Calculated properties

Formula & Space group & Case & Functional & Remark & Result & experiment \\
\hline
rhombohedral Bi2Sn2Te3 & No. 166 & - & rev-vdW-DF2 & - & atomic volume 32.9 Å³ per atom & - \\
Cd2TeS & P-4m2 & - & HSE & - & calculated VBM–CBM gap 1.34 eV & - \\
Ga2O3 & Cmc21 & - & r²SCAN, of the electrons alone, at long wavelengths & - & optical birefringence 0.054; refr. index 1.736 & Ga2O3 (β, C2/m): refractive index 1.95 (at 589 nm) \\
hexagonal Re2C & No. 194 & (10-11) surface & r²SCAN & - & surface energy per unit area 3.84 J m⁻² & - \\
Bi3Ni2TaO9 & P3c1 & temperature: 300 & r²SCAN+U & without scattering by spins & maximum directional κ_L at room temperature from the r2SCAN+U phonon Boltzmann transport equation 1.34 W/(m·K); κ_l,avg (300 K, isotopically pure, BTE, r²SCAN+U) 1.32 W/(m·K); lattice thermal conductivity along the a axis at room temperature from the Boltzmann transport equation with r2SCAN+U 1.31 W/(m·K); lattice contribution to the thermal conductivity along b at room temperature (Peierls–Boltzmann equation, r2SCAN with a Hubbard U correction) 1.31 W/(m·K); r²SCAN+U Boltzmann transport lattice thermal conductivity κ_lat along [001] at room temperature 1.34 W/(m·K) & - \\
MgTiO3 & C2/m & - & r²SCAN+U & - & formation energy from the elements -3.19 eV atom⁻¹ & MgTiO3 (R-3): formation enthalpy -3.26 eV/atom (298 K, Kubaschewski's thermochemical tables) \\
ferroelectric lithium tantalate & - & - & HSE & - & calculated smallest valence-to-conduction band separation at the same k-point 5.45 eV & smallest direct gap 4.9 eV (298 K) \\
triclinic Lu2Sc2Te3Se2S2 & No. 2 & (010) surface & r²SCAN & - & surface energy per unit area 0.34 J m⁻² & - \\
AlB2-type yttrium diboride & No. 191 & - & anisotropic Eliashberg theory in r²SCAN & - & anisotropic Migdal–Eliashberg critical temperature T_c (r²SCAN, SOC-corrected where applicable) 1.1 K & - \\
trigonal ZrTi3Ta16N24 & No. 149 & (2-1-11) surface & r²SCAN & - & surface energy per unit area 2.51 J m⁻² & - \\
triclinic AcTa7O19 & No. 1 & - & HSE & - & calculated VBM–CBM gap 3.89 eV & - \\
monoclinic Rb2K4O & No. 11 & - & r²SCAN, from the optical spectrum & - & free-carrier plasma frequency ω_p 2.48 eV & - \\
orthorhombic La3PS2 & No. 71 & - & r²SCAN & - & magnetic moment per atom 0.00 Bohr magnetons per atom & - \\
orthorhombic ScVCoB6 & No. 51 & (211) surface, spin polarization neglected & r²SCAN & - & surface energy per unit area 2.35 J m⁻² & - \\
orthorhombic MoAlGe & No. 43 & - & r²SCAN & - & atomic volume 14.9 Å³ per atom & - \\
chalcopyrite magnesium silicon nitride & - & - & r²SCAN & - & maximum thickness-extensional electromechanical coupling k_t² 2.4 %; d_33,max 3.1 pC/N; e_33,max 0.87 C/m²; maximum effective transverse piezoelectric coefficient e31,f 1.24 C/m²; piezoelectric voltage coefficient g_33 along the direction of its maximum 38.3 mV m/N; maximum energy harvesting figure of merit e31,f²/ε 17.5 GPa & - \\